First-principles data

HSE06+D3 predicts that C9H11ClN2O in P-1 (at 2 GPa) has a cell volume per atom of 9 A^3/atom. Experimentally, C9H11ClN2O (P-1) at ambient pressure has a volume of 10.41 Å³/atom (293 K, diffraction).

PBEsol gives Ni$_6$PTi in P4/mmm, tetragonal a cell volume per atom of 11 A^3/atom.